First-principles data

hexagonal InCu [P63/mmc]; SevenNet-0 (machine-learned potential) (remark: without LO-TO splitting); highest-frequency Γ mode without LO–TO splitting: 222 cm-1
CaMgAu2Ga [I-4m2]; BEEF-vdW (remark: without LO-TO splitting); highest-frequency Γ mode without LO–TO splitting: 244 cm-1
tetragonal SiS2 [I-42d], -0.8% (001) biaxial strain; r2SCAN (remark: without LO-TO splitting); highest-frequency Γ mode without LO–TO splitting: 546 cm-1; vs lab value: unstrained SiS2 (bulk chain structure of edge-sharing tetrahedra, Ibam): highest zone-centre phonon 630 cm⁻¹ (Raman)
Ba3PbZr2O9 [P-3m1]; MACE-MPA-0 (machine-learned potential) (remark: without LO-TO splitting); highest-frequency Γ mode without LO–TO splitting: 725 cm-1
monoclinic VP2 [C2/m], under uniaxial strain of -0.8% in the [001] direction; PET-MAD-S 1.6 (machine-learned potential) (remark: without LO-TO splitting); highest-frequency Γ mode without LO–TO splitting: 429 cm-1
CsRbK2I4 [P2/m], at 1 GPa; r2SCAN (remark: without LO-TO splitting); highest-frequency Γ mode without LO–TO splitting: 128 cm-1
trigonal Pb2HfO6 [P-31m]; PBEsol (remark: without LO-TO splitting); highest-frequency Γ mode without LO–TO splitting: 653 cm-1
trigonal SnTiS2Se2 [P-3m1], under 6 GPa pressure; r2SCAN+D3(BJ) (remark: without LO-TO splitting); highest-frequency Γ mode without LO–TO splitting: 383 cm-1